First-principles data

According to SCAN, orthorhombic ordered Sn₀.₁Ge₀.₉ in Imm2 (remark: doubtful: it includes the strain energy of another functional's geometry) has an E_f of 0.02 eV atom⁻¹.
At the PBEsol level, rhombohedral BiCa₂ScO₆ in R3 shows a hole eff. mass (directional harmonic avg.) of 3.069 m₀, a GH of 66.03 GPa, a Hill Young's modulus EH of 169.9 GPa, a C11 of 247.5 GPa and a C12 of 112.8 GPa.
According to r²SCAN, HfTiS4 in Pmn21 has an E_f of -1.53 eV atom⁻¹.
At the MACE-MPA-0 (machine-learned potential) level, tetragonal AlCuMo in P4/nmm shows a C44 of 71.52 GPa, a Poisson's ratio (Voigt–Reuss–Hill average) of 0.315, a vL (polycrystal) of 5.871 km/s, a polycrystalline transverse sound velocity of 3.049 km/s and an elastic Debye temperature θD of 419.6 K.
According to PBEsol, monoclinic Hg₅CdSe₂Te₄ in Cm has a lowest Γ-point phonon frequency excluding acoustic modes (imaginary reported as negative) of 20.02 cm-1.
At the PBEsol level, orthorhombic ordered Si₀.₅Ge₀.₅ in Pmma (remark: without LO-TO splitting) shows a maximum zone-center phonon frequency (no LO-TO splitting) of 479 cm-1. When Si0.5Ge0.5 (diamond-type random alloy, Fd-3m) is measured, the highest zone-centre phonon is 490 cm⁻¹ (film, 300 K, Raman scattering).
At the PBEsol+SOC level, La4Se3S in Pm-3m (remark: doubtful: the k-mesh, or the interpolation on it, may be too coarse) shows a DOS within ~0.2 eV of EF of 0.550 states/eV per atom.
At the SevenNet-0 (machine-learned potential) level, rhombohedral CaSr₃N₂Br₂ in R3̄m shows a lowest Γ-point phonon frequency excluding acoustic modes (imaginary reported as negative) of -49.42 cm-1.
According to MACE-MPA-0 (machine-learned potential), tetragonal InAuBaGe₂ in I4mm (remark: without LO-TO splitting) has a maximum zone-center phonon frequency (no LO-TO splitting) of 150 cm-1.
According to HSE06, NaLi2Tl2Br5 in Cm has a V/N of 29.6 A^3/atom.
According to PBEsol on HSE06 bands+SOC, GaAlN2 in R3m (-0.5% uniaxial strain along [11-20]) has an average μe perpendicular to the stress direction at T = 300 K of 1410 cm2/V·s, an orientation-averaged mobility of holes at 300 K of 76.26 cm2/V·s, a 300 K mobility of holes in the loading direction of 145.6 cm2/V·s and a μp (⊥ stress, avg., 300 K) of 41.57 cm2/V·s. Experimentally, Al0.5Ga0.5N (alloy, P63mc) has an electron mobility of 33.6 cm²/(V s) (film, doped, 1.4e+18 carriers per cm³, 295 K, Hall mobility, van der Pauw Hall effect). Experimentally, Al0.5Ga0.5N (alloy, wurtzite, P63mc) has a hole mobility of 2.7 cm²/(V s) (film, 2.2e+17 carriers per cm³, p-type, Mg-doped, on AlN/sapphire template).
At the r²SCAN level, Hf2NbZn in P4/mmm shows an E_f of -0.08 eV atom⁻¹.
According to PBEsol, ScZrTi2Sb2 in I4mm has a DOS within ~0.2 eV of EF of 0.816 states/eV per atom, a GH of 56.26 GPa, a Hill Young's modulus EH of 144.8 GPa, a C11 of 153.2 GPa, a C12 of 94.97 GPa and a C13 of 80.70 GPa.
At the HSE06 level, cubic GaN shows a theoretical electronic band gap of 3.00 eV. In the lab, GaN (F-43m) shows a band gap of 3.23 eV (zincblende, direct, modulated photoreflectance).
According to PET-OMAD-S (machine-learned potential), monoclinic HgPb₂CdSTe₃ in Pm has a max. Γ phonon freq. (computed cell) of 260.2 cm-1.
At the HSE06 level, cubic Ga₇Pd in Fm3̄m shows a V/N of 16.9 A^3/atom.
At the vdW-DF3-opt1 level, tetragonal Ga₃ZnLa in I4mm shows a DOS within ~0.2 eV of EF of 0.252 states/eV per atom.
According to PBEsol, tetragonal GaAuCuBO₄ in I4̄ (remark: without LO-TO splitting) has a maximum zone-center phonon frequency (no LO-TO splitting) of 863 cm-1.
At the PBEsol+DMFT level, orthorhombic Ti₂ScN₃ in Immm shows a maximum long-time d-shell magnetic moment in the paramagnetic phase of 0.109 μB, a largest instantaneous d-shell magnetic moment of 1.405 μB and an effective mass enhancement of 1.169.
According to PBEsol, tetragonal ordered AgI₀.₇₅Br₀.₂₅ in I4̄2m has an E_f of -0.36 eV atom⁻¹.
According to PET-MAD-S 1.6+D3(BJ) (machine-learned potential), orthorhombic BeCaBaSb₂ in Cmc2₁ (at 1 GPa) has a lowest Γ-point phonon frequency excluding acoustic modes (imaginary reported as negative) of 58.08 cm-1.
According to SevenNet-l3i5 (machine-learned potential), trigonal Bi₂CoO₆ in P3̄1m (remark: without LO-TO splitting) has a maximum zone-center phonon frequency (no LO-TO splitting) of 490 cm-1.
According to LDA, AgInSn in Amm2 (remark: doubtful: it includes the strain energy of another functional's geometry) has an E_f of 0.02 eV atom⁻¹.
At the r²SCAN level, orthorhombic PbCsBr₂Cl in Cmc2₁ shows a theoretical electronic band gap of 3.26 eV. Experimentally, PbCsBr2Cl (alloy, Pnma) has a band gap of 2.59 eV.
At the DD-r2SCANH level, HfSn2S6 in R-3 (at 0.5 GPa) shows a theoretical electronic band gap of 1.73 eV.
According to PBEsol, tetragonal AgRhCa₂N in P4/mmm has an E_f of -0.58 eV atom⁻¹.
According to HLE17, orthorhombic ThCa₂TeS₃ in Amm2 (remark: doubtful) has a hole eff. mass (directional harmonic avg.) of 1.323 m₀.
At the PBEsol level, In4NSbPAs in Cm (+1.5% uniaxial strain along [010]) (remark: without LO-TO splitting) shows a maximum zone-center phonon frequency (no LO-TO splitting) of 490 cm-1.
According to MACE-MPA-0 (machine-learned potential), tetragonal Zn₄Nb₃Hf in I4/mmm has a C44 of 110.2 GPa, a Poisson's ratio (Voigt–Reuss–Hill average) of 0.322, a vL (polycrystal) of 4.954 km/s, a polycrystalline transverse sound velocity of 2.541 km/s and an elastic Debye temperature θD of 332.9 K.
At the HSE06 level, orthorhombic Bi₃Zn₃MgCs in Pmm2 shows a theoretical electronic band gap of 0.00 eV.
At the r2SCAN+D3(BJ)-ATM+SOC level, rhombohedral ordered BaTe₀.₂₅Se₀.₇₅ in R3̄m shows a V/N of 37.9 A^3/atom.
According to rev-vdW-DF2, ZrMnCoGe in F-43m (remark: without LO-TO splitting) has a maximum zone-center phonon frequency (no LO-TO splitting) of 243 cm-1.